Computed values

* SrLa2ZrO6 in R-3: r2SCAN calculated smallest direct gap 4.718 eV
* monoclinic Bi2Sc2Sb2Te9 in Cm, at 4 GPa: PET-MAD-S 1.6+D3(BJ) (machine-learned potential) volume 29.4 Å³/atom
* tetragonal VNbO5 in P4/nmm, on the lattice of NbPO5: PBEsol calculated band gap 1.63 eV
* hexagonal BiPbRb in P6_3mc, +3% biaxial strain in the (11-20) plane: N12 volume 45.1 Å³/atom
* Ni6CoSi7 in P4/mmm, on the lattice of Ru6CoSi7: PBEsol mean distance to the nearest neighbour 2.491 Å, mean distance from the Ni site to its first shell of neighbours 2.585 Å
* tetragonal FeTa4P in P4/mcc, +2.4% biaxial strain in the (001) plane, other dimensions held: r2SCAN mean distance to the nearest neighbour 2.573 Å, shortest distance from Ta to its first shell of neighbours 2.590 Å, longest distance from Ta to its first shell of neighbours 3.392 Å
* CuInTe2 in Pmn21: PET-MAD-S 1.6 (machine-learned potential) elastic Debye temperature 181.0 K [expt.: CuInTe2 (I-42d): Debye temperature 195 K (calorimetric, specific heat)]
* cubic CuTi4Te8 in F-43m: LDA (remark: doubtful: it includes the strain energy of another functional's geometry) formation energy -0.59 eV/atom
* tetragonal USbBi in P4/nmm, +1.2% biaxial strain in the (001) plane: LDA+SOC density of states within about 0.4 eV of the Fermi level 1.769 states/eV per atom, largest spin moment on one atom 1.469 μB, largest orbital moment on one atom, in size 2.818 μB
* orthorhombic C2Cl4N3P in Cmcm, at 1 GPa: LC-ωPBE calculated band gap 10.88 eV
* monoclinic PbZrBaO5 in C2/c, +0.5% biaxial strain in the (100) plane: r2SCAN hole mass (harmonic mean over directions) 0.763 m_e, energy relative to the unstrained cell 0.376 meV/atom, mean in-plane stress, positive in tension 1.002 GPa
* rhombohedral La2SrBaN2O2 in R3m, R3m order with 20% unlike pairs: BEEF-vdW (remark: doubtful: it includes the strain energy of another functional's geometry) energy relative to the R3m order with 40% unlike pairs 0.489 meV/atom
* monoclinic NbTaFeO6 in Cm, spins 120° spiral: PBEsol mean distance to the nearest neighbour 1.875 Å
* rhombohedral Zn2Cd5Se3Te4 in R3m, +2.25% shear strain between [1-100] and [11-20]: Stillinger-Weber (force field) energy relative to the unstrained cell 1.170 meV/atom, shear stress 0.566 GPa
* trigonal ZnInCsF6 in P312: MGGAC (remark: doubtful) hole mass (harmonic mean over directions) 6.501 m_e
* trigonal ZnCdMg2S4 in P3m1, +2.4% biaxial strain in the (0001) plane: r2SCAN electron effective mass 0.24 m_e
* tetragonal Cu2Rh5Mn in I4/mmm, +1.6% biaxial strain in the (100) plane: HSEsol calculated band gap 0.00 eV
* tetragonal Li4Cd5 in I4/mmm: PET-OMat-S (machine-learned potential) lowest optical phonon at the zone centre (negative if imaginary) 53.43 cm⁻¹
* orthorhombic Ir2MgO6 in Cmmm: LAK (remark: doubtful: it includes the strain energy of another functional's geometry) formation energy -1.42 eV/atom
* tetragonal TiGeO4 in I4_1/amd, on the lattice of ZrGeO4: SCAN+rVV10 hole mass (harmonic mean over directions) 2.470 m_e
* monoclinic C20H12I2N4O4 in Cc: HSE06+D3(BJ) (remark: doubtful: the cell isn't fully relaxed) calculated smallest direct gap 2.147 eV, hole mass (harmonic mean over directions) 1.459 m_e
* rhombohedral InScZn3Se6 in R3: SevenNet-0 (machine-learned potential) formation energy -0.85 eV/atom
* Sr2NiWO6 in I4/m: r2SCAN (remark: doubtful) hole mass (harmonic mean over directions) 0.740 m_e
* In3BN2As2 in Pmm2: r2SCAN volume 18.0 Å³/atom
* CoCu3Al4 in Cmmm: PBEsol volume 12.4 Å³/atom
* NaAgO2 in Pmmm: LDA (VWN) (remark: doubtful: the gap is so narrow that the bands may be inverted) electron effective mass 0.58 m_e
* stannite ZnAg2SiSe4, -1.5% biaxial strain in the (001) plane: HSE06 strain normal to the (001) plane 1.680 %
* V2Sn3S6Se4 in P3m1, +3% uniaxial strain along [11-20]: r2SCAN+D3(BJ) magnetic moment 0.14 μB/atom
* tetragonal GaCo4Fe3 in P4/mmm: PBEsol density of states within about 0.2 eV of the Fermi level 0.611 states/eV per atom, spin polarisation near the Fermi level -41.01 %, largest spin moment on one atom 2.720 μB
* hexagonal ZnAgZr in P-62m: N12 density of states within about 0.2 eV of the Fermi level 0.835 states/eV per atom
* monoclinic AlSc4SiNO8 in P2_1/c: r2SCAN formation energy -3.35 eV/atom
* MgS2 in Pa-3: PBEsol volume 18.6 Å³/atom